LDA run on Ir2As2TeSe [P21] (remark: doubtful: it includes the strain energy of another functional's geometry) finished: enthalpy of mixing ΔH_mix from the P213 end members IrAsTe and IrAsSe = 27.53 meV/atom
r2SCAN run on YCoIn2 [Cmcm] finished: V/N = 20 Å³ per atom
rev-vdW-DF2 run on Hf3S4Se2 [P31m] finished: reciprocal of the direction-averaged inverse hole effective mass = 0.390 m_0
HSE06 run on InBN2 [P-4m2], -1.5% axial strain in the [001] direction finished: computed electronic band gap = 2.1 eV
r2SCAN+D3(BJ) run on Zr2TeSe3Cl4 [Cm] finished: V/N = 26 Å³ per atom
LDA run on Ga2Se2Te [I41md], +1% axial strain in the [001] direction finished: E_strained − E_unstrained = 0.334 meV/atom, uniaxial tensile stress (negative in compression) = 0.394 GPa
GFN1-xTB (tight binding) run on Ga3P2As [C2/m] finished: V/N = 24 Å³ per atom
r2SCAN run on NaLi2Se8S [Imm2] finished: average S nearest-neighbor distance = 2.172 Å
PET-OMat-S (machine-learned potential) run on TaPd2 [Immm], +3.6% biaxial strain in (001), no Poisson relaxation finished: E_strained − E_unstrained = 52.89 meV/atom, avg. in-plane stress (+ = tension) = 13.49 GPa
PET-OMAD-S (machine-learned potential) run on BeCdSe2 [Pmc21] finished: V/N = 22 Å³ per atom
MACE-MPA-0 (machine-learned potential) run on BeAg2SnSe4 [I-4] finished: V/N = 25 Å³ per atom
LDA run on Ni3PdIn8 [Pm-3m] finished: formation energy = -0.3 eV atom⁻¹
SevenNet-0 (machine-learned potential) run on Sn7STe6 [R-3m] finished: formation energy = -0.3 eV atom⁻¹
HSE06 run on SrYGa4 [I-4m2] finished: single-crystal elastic constant C33 = 148.3 GPa, single-crystal elastic constant C44 = 44.49 GPa, Hill-averaged Poisson ratio = 0.234, polycrystalline P-wave velocity = 4.584 km s⁻¹, polycrystalline shear wave velocity = 2.702 km s⁻¹, elastic-constant Debye temperature T_D = 313.2 K
r2SCAN run on InBSb2 [P-4m2], +1% uniaxial strain along [100] finished: density of electronic states g(E) within roughly 0.2 eV on either side of the Fermi level = 0.079 states/eV per atom, E_strained − E_unstrained = 0.691 meV/atom, uniaxial tensile stress (negative in compression) = 0.814 GPa
RPA@r2SCAN run on ScNbCr4 [F-43m] finished: formation energy = 0.0 eV atom⁻¹
PBEsol run on GeSi6C7 [R3m] finished: polycrystalline shear wave velocity = 7.020 km s⁻¹, elastic-constant Debye temperature T_D = 1049 K
r2SCAN run on TiV2Cr [P4/mmm] finished: V/N = 14 Å³ per atom
r2SCAN run on PtAl4Ga [P4/mmm] finished: density of electronic states g(E) within roughly 0.2 eV on either side of the Fermi level = 0.251 states/eV per atom, free-carrier plasma energy averaged over all directions = 5.492 eV, Drude plasma frequency for light polarized in the basal plane = 5.684 eV, intraband plasma energy for polarisation parallel to the c axis = 5.085 eV, product of resistivity and electron mean free path, averaged over directions = 15.60 10⁻¹⁶ Ω m², product of resistivity and electron mean free path in the ab plane = 14.42 10⁻¹⁶ Ω m²
PBEsol run on LaAgSb [P-6m2] finished: formation energy = -0.8 eV atom⁻¹
HISS run on B2 MnZn [Pm-3m] finished: V/N = 16 Å³ per atom [lab value: volume = 14.47 Å³/atom (diffraction)]
r2SCAN+D3(BJ)-ATM+SOC run on YInS3 [Cmc21] finished: V/N = 26 Å³ per atom
RPA@r2SCAN run on Na2HfTeO6 [R-3] finished: formation energy = -2.3 eV atom⁻¹
optB88-vdW run on HfTi3Ge2 [I4mm] finished: V/N = 17 Å³ per atom